Simulation summary

compound	space group	system	functional	remark	result	experiment
Hf3Zr	Pmm2	-1.2% biaxial strain parallel to (010)	DFT (PBE)	-	average DOS within approximately ±0.2 eV of the Fermi level 0.828 states/eV per atom; Fermi-surface average of v_F 3.199 10⁵ m/s	-
MgSnAs2	R3m	-	DFT (PBEsol)	doubtful	average DOS within approximately ±0.2 eV of the Fermi level 0.074 states/eV per atom	-
Ge3C	P3m1	-2.4% uniaxial deformation along [11-20]	DFT (PBEsol)	-	average DOS within approximately ±0.2 eV of the Fermi level 0.184 states/eV per atom; energy difference ΔE with respect to the unstrained lattice 3.820 meV/atom; uniaxial stress σ (positive in tension) -2.785 GPa	-
Ti4SSe7	-	2D sheet	DFT (PBE)	doubtful	average DOS within approximately ±0.2 eV of the Fermi level 0.197 states/eV per atom	-
In2NAs	P3m1	-	DFT (PBE)	-	average DOS within approximately ±0.2 eV of the Fermi level 0.196 states/eV per atom	-
AgCuCoIn	F-43m	at p = 10 GPa	DFT (PBEsol)	-	average DOS within approximately ±0.2 eV of the Fermi level 0.597 states/eV per atom; Fermi-surface average of v_F 4.776 10⁵ m/s; degree of spin polarisation around E_F -11.52 %; highest spin magnetic moment among all atomic sites 0.460 Bohr magnetons	-
InBP2	R3m	-	DFT-LDA	-	average DOS within approximately ±0.2 eV of the Fermi level 0.102 states/eV per atom	-
PdNiSi2	P21/m	+0.75% biaxial strain parallel to (001)	DFT-LDA	-	average DOS within approximately ±0.2 eV of the Fermi level 0.301 states/eV per atom	-
Ti2WCu3	P3m1	at p = 15 GPa	DFT (PBE)	-	average DOS within approximately ±0.2 eV of the Fermi level 0.922 states/eV per atom	-
ThRu2Ge2	I4/mmm	+1.6% uniaxial strain along [110]	r2SCAN+rVV10	-	average DOS within approximately ±0.2 eV of the Fermi level 0.427 states/eV per atom	-
BVSi2	R3m	-	DFT (PBEsol)	-	average DOS within approximately ±0.2 eV of the Fermi level 0.454 states/eV per atom; Fermi-surface average of v_F 4.615 10⁵ m/s	-
B2 NiGa	-	-3% biaxial strain parallel to (110), zero out-of-plane strain	revTPSS	-	average DOS within approximately ±0.2 eV of the Fermi level 0.391 states/eV per atom; Fermi-surface average of v_F 7.717 10⁵ m/s; energy difference ΔE with respect to the unstrained lattice 32.03 meV/atom; mean in-plane stress σ_∥ (positive = tensile) -15.39 GPa	-
Pt3RhAl4	R3	-	DFT (PBEsol)	-	average DOS within approximately ±0.2 eV of the Fermi level 0.466 states/eV per atom	-
AlNbCSi	R3m	-	DFT (PBEsol)	-	average DOS within approximately ±0.2 eV of the Fermi level 0.282 states/eV per atom; Fermi-surface average of v_F 5.864 10⁵ m/s	-
1T-PtSe2	P-3m1	-	DFT-LDA	-	average DOS within approximately ±0.2 eV of the Fermi level 0.258 states/eV per atom; free-carrier plasma energy averaged over all directions 3.106 eV; in-plane Drude plasma frequency 3.207 eV; ω_p ∥ c 2.895 eV; ρ_0λ averaged over transport directions 26.14 10⁻¹⁶ Ω m²; basal-plane ρλ 25.41 10⁻¹⁶ Ω m²	plasma energy 1.09 eV (in the basal plane, 10 K, Drude-Lorentz fit to infrared conductivity)
rock-salt InAs	Fm-3m	-	DFT-LDA	-	average DOS within approximately ±0.2 eV of the Fermi level 0.562 states/eV per atom; Fermi-surface average of v_F 8.563 10⁵ m/s	-
HfTa2Ge6	C222	-3% biaxial strain parallel to (100), zero out-of-plane strain	optB88-vdW	-	average DOS within approximately ±0.2 eV of the Fermi level 0.244 states/eV per atom	-
Na2BaNBr	P4/mmm	on the lattice of Na2BaNI	r2SCAN meta-GGA	-	average DOS within approximately ±0.2 eV of the Fermi level 0.291 states/eV per atom	-
Co3Al5	Pm	-	r2SCAN meta-GGA	-	average DOS within approximately ±0.2 eV of the Fermi level 0.594 states/eV per atom	-
Ta2VC3	Immm	-2.4% biaxial strain parallel to (001)	DFT-LDA	-	average DOS within approximately ±0.2 eV of the Fermi level 0.416 states/eV per atom	-
MgAg4Sb2	R-3m	-	DFT (PBE)	-	average DOS within approximately ±0.2 eV of the Fermi level 0.215 states/eV per atom	-
ZrPtGe2	Pmn21	+4.5% shear, axes [010] and [100]	WC	-	average DOS within approximately ±0.2 eV of the Fermi level 0.408 states/eV per atom	-
TiC	P63mc	-	DFT-LDA	-	average DOS within approximately ±0.2 eV of the Fermi level 0.125 states/eV per atom	-
ScVAs3I3	Pm	+2.4% biaxial strain parallel to (001)	DFT-LDA	-	average DOS within approximately ±0.2 eV of the Fermi level 0.622 states/eV per atom; degree of spin polarisation around E_F 74.88 %; highest spin magnetic moment among all atomic sites 2.468 Bohr magnetons	-